DFT results

η-AuSn4 (space group Ccce), +0.8% uniaxial strain along [001] / PBEsol (remark: without LO-TO splitting) / highest zone-center phonon frequency 139 cm⁻¹
cubic OsBaO3, P = 4 GPa / PBEsol (remark: without LO-TO splitting) / highest zone-center phonon frequency 633 cm⁻¹
delafossite GaAgO2 (space group R-3m), ε_[0001] = -3%, uniaxial / r2SCAN (remark: without LO-TO splitting) / highest zone-center phonon frequency 711 cm⁻¹ [observed: unstrained GaAgO2 (3-layer polytype, R-3m): highest zone-centre phonon 674 cm⁻¹ (powder, Raman)]
In3GaSbAs3 (space group Amm2) / SOGGA11 (remark: without LO-TO splitting) / highest zone-center phonon frequency 257 cm⁻¹
full-Heusler Fe2MnGe / SevenNet-l3i5 (machine-learned potential) (remark: without LO-TO splitting) / highest zone-center phonon frequency 251 cm⁻¹
Fe3GaN (space group Pm-3m) / PET-OMAD-S (machine-learned potential) (remark: without LO-TO splitting) / highest zone-center phonon frequency 608 cm⁻¹
ordered InAs0.25Sb0.75 (space group Amm2) / r2SCAN (remark: without LO-TO splitting) / highest zone-center phonon frequency 194 cm⁻¹
CsLi2I3 (space group P-4m2), P = 4 GPa / AM05 (remark: without LO-TO splitting) / highest zone-center phonon frequency 391 cm⁻¹
rhombohedral NbKO3, -2% equibiaxial strain in (0001) / PBEsol (remark: without LO-TO splitting) / highest zone-center phonon frequency 595 cm⁻¹ [observed: unstrained NbKO3 (R3m): highest zone-centre phonon 600 cm⁻¹ (A1(TO) frequency)]
Rb4HClBr2 (space group P2/m), -3% strain along the [001] axis, no transverse cell relaxation / CHGNet 0.3.0+D3(BJ) (machine-learned potential) (remark: without LO-TO splitting) / highest zone-center phonon frequency 496 cm⁻¹
Tl2SCl6 (space group Immm) / HSE06 (remark: without LO-TO splitting) / highest zone-center phonon frequency 337 cm⁻¹
Y2Ge2O7 (space group C2/m) / HSE06 (remark: without LO-TO splitting) / highest zone-center phonon frequency 977 cm⁻¹
TaTiBa2O6 (space group Fm-3m) / PET-OMAD-S (machine-learned potential) (remark: without LO-TO splitting) / highest zone-center phonon frequency 746 cm⁻¹
Sr2OS (space group R-3m), fixed Ba2OS cell / LDA (remark: without LO-TO splitting) / highest zone-center phonon frequency 268 cm⁻¹
Al6PAs5 (space group P-4m2) / PBEsol (remark: without LO-TO splitting) / highest zone-center phonon frequency 429 cm⁻¹
In3Al2P2As3 (space group R3m) / SevenNet-l3i5 (machine-learned potential) (remark: without LO-TO splitting) / highest zone-center phonon frequency 412 cm⁻¹
PbSi9 (space group Imm2) / PET-OMAD-S (machine-learned potential) (remark: without LO-TO splitting) / highest zone-center phonon frequency 491 cm⁻¹
GaIn3N2As2 (space group Cm), +0.5% equibiaxial strain in (010) / PBEsol (remark: without LO-TO splitting) / highest zone-center phonon frequency 523 cm⁻¹
Be2ZnHgS4 (space group P-42m), -1% biaxial strain in the (001) plane / PBEsol (remark: without LO-TO splitting) / highest zone-center phonon frequency 549 cm⁻¹
MoMnTa8 (space group P-1), P = 10 GPa / r2SCAN (remark: without LO-TO splitting) / highest zone-center phonon frequency 261 cm⁻¹
NiRu3Mo2 (space group P3m1), shear strain of +2.25% between the [11-20] and [1-100] directions / PBEsol (remark: without LO-TO splitting) / highest zone-center phonon frequency 257 cm⁻¹
InScK2O4 (space group P2/m) / PBEsol (remark: without LO-TO splitting) / highest zone-center phonon frequency 509 cm⁻¹
RbCsSe (space group P4/nmm) / PET-OMAD-S (machine-learned potential) (remark: without LO-TO splitting) / highest zone-center phonon frequency 115 cm⁻¹
LuNbGe4 (space group Amm2) / PET-OMAD-S (machine-learned potential) (remark: without LO-TO splitting) / highest zone-center phonon frequency 240 cm⁻¹
SrGeAs2O8 (space group C2/m) / MACE-MPA-0 (machine-learned potential) (remark: without LO-TO splitting) / highest zone-center phonon frequency 886 cm⁻¹
YCuBC (space group P4/nmm) / PET-OMat-S (machine-learned potential) (remark: without LO-TO splitting) / highest zone-center phonon frequency 1251 cm⁻¹
In3Al2AsSb4 (space group R3m) / PET-MAD-S 1.6 (machine-learned potential) (remark: without LO-TO splitting) / highest zone-center phonon frequency 348 cm⁻¹
Zn5Cd2BeTe8 (space group R3m) / r2SCAN (remark: without LO-TO splitting) / highest zone-center phonon frequency 467 cm⁻¹
Ta3TiC2P2 (space group P3m1) / MACE-MPA-0 (machine-learned potential) (remark: without LO-TO splitting) / highest zone-center phonon frequency 533 cm⁻¹
rhombohedral Al4C3 (space group R-3m) / r2SCAN (remark: without LO-TO splitting) / highest zone-center phonon frequency 886 cm⁻¹ [observed: highest zone-centre phonon 864 cm⁻¹ (the highest of six Raman-active modes, at room temperature, by Raman spectroscopy, on a powder)]
SnAu2BaTe4 (space group I222) / PBEsol (remark: without LO-TO splitting) / highest zone-center phonon frequency 178 cm⁻¹
RhIrCa2N2 (space group Pmmm), fixed Sr2IrRhN2 cell / HSE06 (remark: without LO-TO splitting) / highest zone-center phonon frequency 845 cm⁻¹